formula, symmetry, case, expt., theory, remark, result
orthorhombic NiS3, "Pmmm, #47", -, -, PET-OMat-S (machine-learned potential), -, K0 111 GPa
hexagonal Mn4Bi3As, "P-6m2, #187", -, -, MACE-MPA-0 (machine-learned potential), -, K0 60 GPa
rhombohedral LaY4N5, "R-3m, #166", +1% (0001) biaxial strain, -, HSE06, -, calculated bandgap 0.97 eV
GeCu2O4, I-42m, -, -, PBE, -, density of states N(E) averaged over approximately EF ± 0.2 eV 0.467 states/eV per atom
cubic perovskite lead metastannate, -, -, "PbSnO3 (Fd-3m): band gap = 2.8 eV (powder, UV-vis diffuse reflectance)", PW91, -, calculated minimum direct energy gap 1.765 eV
orthorhombic Pb4C3Ge, "Amm2, #38", -, -, PET-OMAD-S (machine-learned potential), -, mean atomic volume 21.4 Å^3/atom
orthorhombic NbAg, "Cmmm, #65", in the unit cell of MoAg, -, LDA, -, calculated bandgap 0.00 eV
WMoTe4, -, two-dimensional structure, -, PBEsol, -, ionization energy 4.87 eV
HfZrAs4, Pmn21, -3% biaxial strain in the (100) plane, -, PBE, -, density of states N(E) averaged over approximately EF ± 0.4 eV 0.175 states/eV per atom
MoZrSe4, P-6m2, +1% biaxial strain in the (0001) plane, -, LDA, -, mean atomic volume 22.0 Å^3/atom
rhombohedral KYS2, "R-3m, #166", "[1-100] axis strained by +3%, remaining dimensions unchanged", -, PBE, without LO-TO splitting, highest phonon wavenumber at q = 0 (without LO–TO splitting) 256 cm⁻¹
PtSn4-type IrSn4, -, -0.75% (001) biaxial strain, -, r²SCAN, doubtful, density of states N(E) averaged over approximately EF ± 0.2 eV 0.381 states/eV per atom; total energy per atom referenced to zero strain 1.521 meV atom⁻¹
hexagonal Lu2GdNi6Al9, "P6/mmm, #191", -, -, PBE+U, -, enthalpy of formation -0.64 eV/atom
monoclinic indium monoselenide, "C2/m, #12", +1.5% (010) biaxial strain, unstrained InSe (phase not stated): density = 5560 kg/m³, PBE+D3(BJ), -, unit-cell edge length a 12.07 Å; unit-cell edge length b 4.101 Å; length of lattice vector c 4.570 Å; mass density 6.086 g/cm3; average nearest-neighbor distance ⟨dNN⟩ 2.711 Å; shortest In–neighbor distance in the first coordination shell 2.711 Å
SrAl2HfO6, P4/mmm, at 5 GPa, -, HSE06@PBE, -, calculated bandgap 3.98 eV
trigonal In3GaN4, "P3m1, #156", -0.8% [0001] uniaxial strain, -, PBE, -, total energy per atom referenced to zero strain 0.636 meV atom⁻¹; axial stress under uniaxial loading (tensile positive) -1.605 GPa